DFT results

MoNiAl4 (I4/mmm) was studied in PBEsol, where its length of lattice vector a equals 6.075 Å, its unit-cell edge length c equals 5.509 Å, its density equals 4.288 g/cc, its mean nearest-neighbour distance equals 2.552 Å and its mean Ni–neighbor distance (10 nearest neighbors) equals 2.592 Å.
Ga3Al2As5 (Cm) was studied in PBE, where its length of lattice vector a equals 7.050 Å, its cell parameter along the b axis equals 4.072 Å and its unit-cell edge length c equals 16.76 Å.
Within PBEsol, zinc blende cuprous chloride is found to have a length of lattice vector a of 5.295 Å, a density of 4.429 g/cc, a mean nearest-neighbour distance of 2.293 Å and a mean Cl–neighbor distance (4 nearest neighbors) of 2.293 Å. Experiment gives CuCl (F-43m) a = 5.41 Å (cF8) and a density of 4.14 g/cm³ (γ, zincblende).
Within r2SCAN, Sn2SeTe (R-3m) is found to have a length of lattice vector a of 4.382 Å, a unit-cell edge length c of 21.41 Å, a density of 6.211 g/cc, a mean nearest-neighbour distance of 3.064 Å and a minimum atomic pair distance r_min of 3.030 Å.
Within PBEsol, MoRu4 (P-6m2) is found to have a length of lattice vector a of 2.710 Å and a unit-cell edge length c of 21.56 Å.
In2Ga2AlSb5 (Cm) was studied in PBE, where its length of lattice vector a equals 14.97 Å, its cell parameter along the b axis equals 4.515 Å, its unit-cell edge length c equals 11.05 Å, its density equals 5.133 g/cc, its mean nearest-neighbour distance equals 2.725 Å and its lattice parameter β (conventional cell) equals 119.5 degrees.
Within PBEsol, a Mo_Ta center in TaNbO5 (Pm) (1 in 4) is found to have a length of lattice vector a of 3.822 Å, a cell parameter along the b axis of 3.847 Å, a unit-cell edge length c of 6.778 Å, a mean dopant-site bond length (CN = 6) of 1.941 Å and a change in average atomic volume of -0.788 %.
Within PBEsol, Cd2SSe (R-3m) is found to have a length of lattice vector a of 3.901 Å and a unit-cell edge length c of 19.15 Å.
Within PBE, B2 RuAl (Pm-3m) is found to have a length of lattice vector a of 3.004 Å, a density of 7.844 g/cc, a mean nearest-neighbour distance of 2.602 Å and a mean Al–neighbor distance (8 nearest neighbors) of 2.602 Å. In the lab, RuAl (Pm-3m) shows a = 2.992 Å (diffraction) and a density of 7.95 g/cm³ (B2).
A Nb_Ta center in CuTaS3 (Pnma) (1 in 8) was studied in r2SCAN, where its length of lattice vector a equals 9.548 Å, its cell parameter along the b axis equals 3.513 Å, its unit-cell edge length c equals 11.89 Å, its mean dopant-site bond length (CN = 8) equals 2.571 Å and its change in average atomic volume equals -0.059 %.
CaAgAs (P31m) was studied in r2SCAN, where its length of lattice vector a equals 7.208 Å and its unit-cell edge length c equals 4.287 Å.
Within PBEsol, Cu2O (Pn-3m) is found to have a length of lattice vector a of 4.223 Å. Measurements on it find a = 4.27 Å.
Within r2SCAN, a N_O center (site 1 of 4) in HfZrSi2O8 (P-4m2) (12.5% N) is found to have a length of lattice vector a of 3.723 Å, a unit-cell edge length c of 9.905 Å, a mean dopant-site bond length (CN = 2) of 1.885 Å and a change in average atomic volume of 1.302 %.
Within PBEsol, a B_Si center in Ru4GeSi3 (R3) (1 in 12) is found to have a length of lattice vector a of 6.610 Å, a unit-cell edge length c of 8.242 Å, a mean dopant-site bond length (CN = 13) of 2.679 Å and a change in average atomic volume of -1.127 %.
An Al_Mg center (next to 1 S and 3 Se) in Mg3SSe2 (Imm2) (1 in 15) was studied in PBEsol, where its length of lattice vector a equals 4.117 Å, its cell parameter along the b axis equals 12.35 Å, its unit-cell edge length c equals 5.815 Å, its mean dopant-site bond length (CN = 4) equals 2.389 Å and its change in average atomic volume equals -0.965 %.
Ga3AlN4 (P3m1) was studied in LDA, where its length of lattice vector a equals 3.140 Å and its unit-cell edge length c equals 10.21 Å.
InGaSb2 (Cm) was studied in PBE, where its length of lattice vector a equals 6.430 Å, its cell parameter along the b axis equals 5.824 Å, its unit-cell edge length c equals 6.393 Å, its density equals 6.761 g/cc, its mean nearest-neighbour distance equals 2.900 Å and its lattice parameter β (conventional cell) equals 118.6 degrees.
Within r2SCAN, a Pb_In center in Heusler ScCu2In (1 in 8) is found to have a length of lattice vector a of 6.385 Å, a mean dopant-site bond length (CN = 8) of 2.831 Å and a change in average atomic volume of 0.784 %.
A Mo_Re center in rhenium nitride tetrachloride (ReNCl4) (I4) (1 in 4) was studied in rev-vdW-DF2, where its length of lattice vector a equals 8.173 Å, its unit-cell edge length c equals 4.001 Å, its average distance from the impurity site to its closest neighbour equals 1.708 Å and its change in average atomic volume equals -0.611 %.
Ta3B4 (Immm) was studied in PBEsol, where its length of lattice vector a equals 3.126 Å, its cell parameter along the b axis equals 3.272 Å, its unit-cell edge length c equals 13.98 Å, its density equals 13.61 g/cc, its mean nearest-neighbour distance equals 2.059 Å and its minimum atomic pair distance r_min equals 1.798 Å. Measurements on it find a = 3.133 Å (on the paper's own axes) and a density of 13.5 g/cm³ (D7b, orthorhombic).
Within PBEsol, an As_O center (site 2 of 3) in Ruddlesden–Popper Ba3Zr2O7 (7.14% As) is found to have a length of lattice vector a of 4.187 Å, a unit-cell edge length c of 22.89 Å, a mean dopant-site bond length (CN = 2) of 2.600 Å and a change in average atomic volume of 6.038 %.
Within PBE+D3(BJ), MoReS2Te2 (Cm) is found to have a length of lattice vector a of 13.20 Å, a cell parameter along the b axis of 3.262 Å, a unit-cell edge length c of 5.608 Å, a density of 8.272 g/cc, a mean nearest-neighbour distance of 2.483 Å and a lattice parameter β (conventional cell) of 90.15 degrees.
A Sb_Te center in Sn2S3Te (P3m1) (1 in 4) was studied in PBE+D3(BJ), where its length of lattice vector a equals 3.716 Å, its unit-cell edge length c equals 12.10 Å, its mean dopant-site bond length (CN = 3) equals 2.984 Å and its change in average atomic volume equals -0.556 %.
In3GaP4 (P-43m) was studied in PBE, where its length of lattice vector a equals 5.844 Å.